Benchmark for Ca5Au3 (I4/mcm)

### Volume
| source | value | notes |
|---|---|---|
| PBE | 28.3 Å³/atom | calculated |
| r2SCAN | 27.75 Å³/atom | calculated |
| r2SCAN+rVV10 | 27.27 Å³/atom | calculated |
| lab | 27.83 Å³/atom | diffraction |